{"compound": "CsLi2TaS4", "space_group": "Ama2", "method": "PBE", "mean atomic volume [Å³/atom]": 30}
{"compound": "CoBrCl", "space_group": "I2_12_12_1, no. 24", "method": "r²SCAN+U+rVV10", "mean atomic volume [Å³/atom]": 27}
{"compound": "Na2MnSnS4", "space_group": "P2/m", "method": "r2SCAN", "mean atomic volume [Å³/atom]": 20}
{"compound": "Li4ZnF6", "space_group": "C2", "method": "r2SCAN", "mean atomic volume [Å³/atom]": 9}
{"compound": "Na2AcBiO4", "space_group": "C2, no. 5", "method": "r2SCAN", "mean atomic volume [Å³/atom]": 16}
{"compound": "Cu3CoGe4O12", "space_group": "Im-3, no. 204", "method": "r2SCAN", "mean atomic volume [Å³/atom]": 9}
{"compound": "TiNiPd2", "space_group": "Cmcm, no. 63", "system": "without spin polarization", "method": "r2SCAN", "mean atomic volume [Å³/atom]": 14}
{"compound": "Mn2CrF6", "space_group": "P2_1, no. 4", "method": "r²SCAN+rVV10", "mean atomic volume [Å³/atom]": 13}
{"compound": "Rb2LiNbS4", "space_group": "Fddd, no. 70", "expt.": "Rb2LiNbS4 (P-1): volume 27.91 Å³/atom (diffraction)", "method": "r²SCAN+rVV10", "mean atomic volume [Å³/atom]": 29}
{"compound": "CsAu2As", "space_group": "Pnma, no. 62", "method": "r2SCAN", "mean atomic volume [Å³/atom]": 37}
{"compound": "Ca2MnFeSn2", "space_group": "P-4m2", "method": "r2SCAN", "mean atomic volume [Å³/atom]": 25}
{"compound": "Mg3Au", "space_group": "I4/mmm", "expt.": "Mg3Au (P-3c1): volume 19.73 Å³/atom (diffraction)", "method": "PBEsol", "mean atomic volume [Å³/atom]": 19}
{"compound": "Cs2Au2Se3", "space_group": "C2/c, no. 15", "expt.": "volume 33.66 Å³/atom (diffraction)", "method": "r²SCAN+rVV10", "mean atomic volume [Å³/atom]": 33}
{"compound": "NaBiCu2O4", "space_group": "P4/mmm", "method": "r²SCAN+rVV10", "mean atomic volume [Å³/atom]": 12}
{"compound": "CsNa2Pb2Cl7", "space_group": "I4/mmm, no. 139", "method": "r2SCAN", "mean atomic volume [Å³/atom]": 31}
{"compound": "ZrCl2 (zirconium dichloride)", "space_group": "R3m, no. 160", "expt.": "volume 21.33 Å³/atom (diffraction)", "method": "PBE", "mean atomic volume [Å³/atom]": 25}
{"compound": "Li2BaMg2Si2", "space_group": "R-3m, no. 166", "expt.": "volume 22.52 Å³/atom (293 K, diffraction)", "method": "r2SCAN", "mean atomic volume [Å³/atom]": 22}
{"compound": "Nb4N3H2", "space_group": "P-3m1", "method": "r2SCAN", "mean atomic volume [Å³/atom]": 10}
{"compound": "Ta2NbB4S2", "space_group": "P3m1, no. 156", "method": "r²SCAN+rVV10", "mean atomic volume [Å³/atom]": 12}
{"compound": "Hf2Nb2N3", "space_group": "R-3m, no. 166", "system": "without spin polarization", "method": "r2SCAN", "mean atomic volume [Å³/atom]": 13}
{"compound": "Tl7Mn2F11", "space_group": "Pmm2", "method": "r²SCAN+U", "mean atomic volume [Å³/atom]": 18}
{"compound": "YPt2Al", "space_group": "Fm-3m", "method": "r2SCAN", "mean atomic volume [Å³/atom]": 18}
{"compound": "YFeCoH6", "space_group": "R3m", "method": "r2SCAN", "mean atomic volume [Å³/atom]": 8}
{"compound": "YScSe3", "space_group": "Pnma", "method": "r²SCAN+rVV10", "mean atomic volume [Å³/atom]": 23}
{"compound": "Cs2Pt3S4", "space_group": "Fmmm, no. 69", "expt.": "volume 26.22 Å³/atom (diffraction)", "method": "PBE", "mean atomic volume [Å³/atom]": 29}
{"compound": "V4C3", "space_group": "Pm-3m, no. 221", "method": "r2SCAN", "mean atomic volume [Å³/atom]": 10}
{"compound": "BaGa2SiTe6", "space_group": "P1, no. 1", "method": "HSEsol", "mean atomic volume [Å³/atom]": 33}
{"compound": "EuBiSe2F", "space_group": "P4/nmm, no. 129", "method": "r2SCAN", "mean atomic volume [Å³/atom]": 24}
{"compound": "Sm2Rh15", "space_group": "C2/m", "method": "PBE", "mean atomic volume [Å³/atom]": 16}
{"compound": "Rb2LuMnO4", "space_group": "P-1, no. 2", "method": "r²SCAN+U+rVV10", "mean atomic volume [Å³/atom]": 15}
{"compound": "Tl2Cu3Pd3O8", "space_group": "C2/c, no. 15", "method": "HSE06+D3", "mean atomic volume [Å³/atom]": 13}
{"compound": "Ba3PtI4", "space_group": "P6_3/m, no. 176", "method": "r²SCAN+rVV10", "mean atomic volume [Å³/atom]": 39}